Computed values

[r²SCAN+rVV10] Ba₂MgH₆ (01-11) (P-3m1, no. 164): E_surf = 0.63 J/m²
[r²SCAN+DMFT at 600 K, paramagnetic] Cu₅V₂O₁₀ (P-1, no. 2): largest instantaneous local magnetic moment along one axis from DMFT = 0.94 μB, largest long-lived local moment along one axis in paramagnetic DMFT = 0.80 μB
[the RPA on formation and cohesion (on r²SCAN's orbitals)] BaMg2S3 (Immm): RPA atomization energy per atom = 4.08 eV per atom, E_f (RPA) = -1.95 eV per atom
[DFT (r2SCAN)] MgPt₃Ga₂ (P6₃/mmc, no. 194): E_form = -0.78 eV per atom
[r²SCAN+U] CsFeF₃ (C2/c, no. 15): V/N = 16.3 A^3/atom; vs lab value: CsFeF3 (P63/mmc): volume 16.31 Å³/atom (diffraction)
[r²SCAN+U] ferropseudobrookite (ferrous dititanate): E_form = -2.86 eV per atom
[DFT (r2SCAN)] Zr7Ni3 (P63mc): shear modulus = 31 GPa, E = 84 GPa
[DFT (r2SCAN)] YSb3S6 (P21/m), (10-1) surface: E_surf = 0.13 J/m²
[DFT (r2SCAN)] Zn2SiSe4 (I-4): B0 = 46 GPa
[DFT (r2SCAN)] ZrFe3Co3Ga6 (P-1): density = 8.01 g/cm3, E_compound − E_competing phases = 36 meV atom⁻¹, cohesive energy Ec = 4.20 eV per atom, DOS at EF = 0.54 per eV per atom
[DFT (r2SCAN)] barium manganese arsenide (I4/mmm, no. 139): calculated Eg = 0.59 eV; vs lab value: band gap 0.86 eV (single crystal, infrared transmission)
[r²SCAN+rVV10] L10 PtCd: magnetic moment per atom = 0.00 μB/atom
[DFT (r2SCAN)] MgZr₅In₃ (P6₃/mcm, no. 193): calculated Eg = 0.00 eV
[r²SCAN+U] MgMnF₅ (P-1, no. 2): max. atomic moment = 3.27 μB, saturation magnetisation μ_0M_s = 0.00 T, lowest energy among non-FM spin configurations, referenced to FM = -11 meV per magnetic atom
[DFT (r2SCAN)] dichromium boride (I4/mcm, no. 140): magnetic moment per atom = 0.00 μB/atom
[DFT (PBEsol)] Ti₆Ga₂C (P4/mmm, no. 123): calculated Eg = 0.00 eV
[DFT (r2SCAN)] orthorhombic YFeO3 (Pnma): magnetic moment per atom = 0.00 μB/atom
[r²SCAN+rVV10] Na₂CaI₄ (Cmmm, no. 65): magnetic moment per atom = 0.00 μB/atom
[the RPA on formation and cohesion (on r²SCAN's orbitals)] IrGe (Pnma, no. 62): RPA atomization energy per atom = 5.87 eV per atom, E_f (RPA) = -0.317 eV per atom; vs lab value: formation enthalpy -66.21 kJ/mol (direct synthesis calorimetry)
[DFT (r2SCAN)] dinickel nitride (P4/mmm, no. 123): B0 = 248 GPa
[r²SCAN, quasi-harmonic to first order] orthorhombic beryllium silicon nitride: r2SCAN-calculated average linear thermal expansivity at room temperature = 3.5 ppm/°C, average linear thermal expansion coefficient from 300 to 1000 K calculated with r2SCAN = 5.9 ppm/°C, average Grüneisen parameter at room temperature (r2SCAN) = 0.95, αV BT (300 K, r²SCAN) = 2.39 MPa/K
[DFT (r2SCAN)] ScNi2Si3 (I4/mmm): ε at σ_max in tension = 17 %, σ_ideal (tension ∥ c) = 25.6 GPa
[DFT (r2SCAN)] Ta3BeB3 (Cmcm): B0 = 272 GPa
[DD-r²SCANH with spin-orbit coupling] Bi₂Cu₄O₅ (Pnna, no. 52): DD-r2SCANH minimum direct gap minus fundamental gap = 0.02 eV
[DFT (r2SCAN)] L11 PdAg (R-3m, no. 166): shear modulus = 48 GPa, E = 129 GPa
[DFT (r2SCAN)] cubic perovskite rubidium lead trichloride: density = 3.67 g/cm3, E_compound − E_competing phases = 61 meV atom⁻¹, cohesive energy Ec = 3.19 eV per atom
[r²SCAN+U] CaTi₃O₇ (Pnma, no. 62): density = 3.37 g/cm3, E_compound − E_competing phases = 100 meV atom⁻¹
[DFT (r2SCAN)] Pr₂Mo₄O₁₅ (P-1, no. 2): V/N = 15.6 A^3/atom
[DFT (r2SCAN)] Ta4GaC3 (P63/mmc), (20-21) surface: E_surf = 2.51 J/m²
[hybrid DFT (HSE06)] ordered Mg₀.₈Hg₀.₂Se (R3m, no. 160): calculated Eg = 1.68 eV
[DFT (r2SCAN)] CaTh₃As₄ (Pm-3m, no. 221): shear modulus = 51 GPa, E = 130 GPa
[hybrid DFT (HSE06)] CuGaSiSe₄ (I-4, no. 82): calculated Eg = 2.69 eV